Sc3C4 (P4/mnc): theory against experiment

Bulk modulus. Calculations give 143 GPa with DFT (r2SCAN). Experiment gives 144 GPa.